Calculated properties

compound, space group, functional, average volume per atom [Å^3/atom], experiment
C2H7NS, Cc, r²SCAN+rVV10, 9.3, "volume 9.54 Å³/atom (193 K, diffraction)"